Simulation summary

Calculations on MnFe3Si4 in R3 (double counting: fixed, kelvin: 600) with r2SCAN+DMFT at 600 K with a fixed double counting, paramagnetic yield a paramagnet's gap by DMFT of 0.0 eV.
With r2SCAN+DMFT at 600 K with U = 6.6 eV, J = 1.05 eV and a fixed double counting, paramagnetic, we obtain for tetragonal Fe$_{5}$SiB$_{2}$ in I4/mcm (u: 6.6, j: 1.05, double counting: fixed, kelvin: 600) a paramagnet's gap by DMFT of 0.0 eV, a paramagnet's largest lasting local moment along one axis by DMFT of 1.18 μB and a largest instantaneous local moment along one axis by DMFT of 2.11 μB. Experimentally, Fe5SiB2 (I4/mcm) has a band gap of 0 eV (metallic, no gap).